## monoclinic Ga$_{2}$Se$_{3}$, Ge incorporated on the Ga sublattice (site 1 of 2), 25% Ge
r²SCAN results
lattice parameter a: 6.765 Å
unit-cell parameter b: 11.82 Å
lattice constant c: 6.710 Å
average distance from the dopant site to its 4 nearest neighbors: 2.529 Å
relative variation of the volume per atom: 4.055 %

## CuSnO2 (space group P4mm), sheet, 3 layers
vdW-DF2 results
remark: doubtful
electron work function: 5.56 eV

## Mn$_{2}$IrAu(110) surface (space group P4/mmm, tetragonal), 5.9 Å film
PBE results
remark: not the ground state; doubtful: it includes the strain energy of another functional's geometry
surface formation energy: 1.91 J m⁻²

## 4H-GaSe, 2D sheet, 1 layer
PBEsol+D3(BJ) results
CBM depth below vacuum: 3.61 eV
expt.: GaSe (phase not stated): electron affinity = 3.35 eV

## TiSn$_{3}$O$_{8}$ (space group C222, orthorhombic), Sb incorporated on the Sn sublattice (site 2 of 2), 16.7% Sb
PBE results
lattice parameter a: 5.633 Å
unit-cell parameter b: 10.42 Å
lattice constant c: 5.640 Å
average distance from the dopant site to its 6 nearest neighbors: 2.091 Å
relative variation of the volume per atom: 1.312 %

## Ag2Al3 (space group C2/m), (001) surface, 5.0 Å film
r²SCAN results
remark: doubtful: it includes the strain energy of another functional's geometry
surface formation energy: 0.99 J m⁻²

## Ni2Si (space group P-62m)
AM05 results
V/N: 10.5 A^3/atom
expt.: Ni2Si (P63/mmc): volume = 10.22 Å³/atom (diffraction)

## LuOBiS$_{2}$ (space group P4/nmm, tetragonal), 2D sheet, 2 layers
PBE+D3(BJ) results
hole effective mass (harmonic mean over directions): 0.101 m_0

## Mg7ZnS8 (space group Cmmm), Bi substituting for Mg (site 1 of 4), 1 in 21
r²SCAN+rVV10 results
remark: doubtful: it includes the strain energy of another functional's geometry
substitutional energy: 4.88 eV

## Ba$_{2}$OI$_{2}$ (space group Ibam, orthorhombic)
r²SCAN results
lattice parameter a: 7.578 Å
unit-cell parameter b: 14.10 Å
lattice constant c: 6.836 Å
expt.: a = 7.492, b = 13.909, c = 6.747 Å (re-indexed published powder X-ray pattern, on the paper's own axes)

## CsKAgBiI$_{2}$Br$_{4}$ (space group I$\bar{4}$m2, tetragonal)
WC results
computed electronic band gap: 0.79 eV

## ordered YSc$_{0.5}$Al$_{0.5}$N$_{2}$ (space group R3m, rhombohedral), neutral Al vacancy defect, 32-atom cell
r²SCAN results
remark: doubtful: the moment doesn't fit the electron count, so bands are partly filled on this k-mesh
net spin magnetic moment per cell: 2.852 μB
max. atomic spin moment m$_{s}$: 0.344 μB

## trigonal Cd3SSeTe (11-20) surface (space group P3m1), slab thickness = 4.4 Å
PBE results
surface formation energy: 0.18 J m⁻²

## GaAlSe$_{3}$(010) surface (space group Cm, monoclinic), 7.6 Å film
PBEsol results
avg. NN distance r$_{NN}$: 2.383 Å
vertical distance between the film's topmost and bottommost nuclei: 6.537 Å
min. internuclear distance: 2.335 Å

## SnPbGe2 (space group P3m1)
PET-OMAD-S (machine-learned potential) results
V/N: 30.1 A^3/atom

## TiTaNbAl$_{9}$ (space group Fmm2, orthorhombic)
PBE results
lattice parameter a: 5.445 Å
unit-cell parameter b: 8.616 Å
lattice constant c: 16.33 Å

## CsAuI2Cl (space group I4/mmm)
MACE-MPA-0 (machine-learned potential) results
enthalpy of formation: -0.97 eV atom⁻¹

## BiScSTe$_{2}$, Zn incorporated on the Sc sublattice in a sheet, 25% Zn
PBE results
remark: doubtful
electron work function: 5.71 eV

## Na$_{3}$AsS$_{4}$(001) surface (space group P$\bar{4}$2$_{1}$c, tetragonal), 18.0 Å film
PBEsol results
CBM depth below vacuum: 4.29 eV

## Sn$_{5}$C$_{3}$ (space group P$\bar{4}$3m, cubic), Si incorporated on the C sublattice, 16.7% Si
PBEsol results
average distance from the dopant site to its 4 nearest neighbors: 2.577 Å
relative variation of the volume per atom: 6.459 %

## ordered Sn$_{0.5}$Ge$_{0.5}$O$_{2}$ (space group Cmmm, orthorhombic), neutral O vacancy defect (next to 2 Ge and 1 Sn), 24-atom cell
PBEsol results
average nearest-neighbor outward relaxation at the defect site: -0.171 Å
maximum host-atom displacement Δr$_{max}$: 0.762 Å

## 1T-HfS2 (space group P-3m1)
PBE0@PBE results
computed electronic band gap: 2.41 eV
expt.: band gap = 2.0 eV (indirect)

## B2 CoAl(110) surface (space group Pm$\bar{3}$m, cubic), 9.9 Å film
PBE results
electron work function: 4.86 eV

## CsCl-type CsI
PBEsol results
enthalpy of formation: -1.72 eV atom⁻¹
expt.: formation enthalpy = -342 kJ/mol (298 K)